Calculated properties

CsCl-type SiCo was studied in LDA (remark: without LO-TO splitting), where its highest phonon wavenumber at q = 0 (without LO–TO splitting) equals 282 cm⁻¹. In the lab, SiCo (P213) shows a highest zone-centre phonon of 420 cm⁻¹ (single crystal, infrared reflectivity). Within PET-OMat-S (machine-learned potential), tetragonal Mn$_9$PtNi$_2$ (space group P4/mmm) (remark: not the ground state; without LO-TO splitting) is found to have a highest phonon wavenumber at q = 0 (without LO–TO splitting) of 253 cm⁻¹. cubic NbCo$_2$ (space group Fd-3m) was studied in PET-OMat-S (machine-learned potential) (remark: without LO-TO splitting), where its highest phonon wavenumber at q = 0 (without LO–TO splitting) equals 355 cm⁻¹. Within PET-MAD-S 1.6+D3(BJ) (machine-learned potential), O3-NaScO2 (space group R-3m) (remark: without LO-TO splitting) is found to have a highest phonon wavenumber at q = 0 (without LO–TO splitting) of 540 cm⁻¹.